Computed values

YCo3B2 (P6/mmm, No. 191) by DFT-r2SCAN => average volume per atom 10.7 Å³/atom; vs experiment: volume = 11.11 Å³/atom (diffraction)
Ag2HgSiSe4 (I-42m) by DFT-HSE06 => average volume per atom 26.0 Å³/atom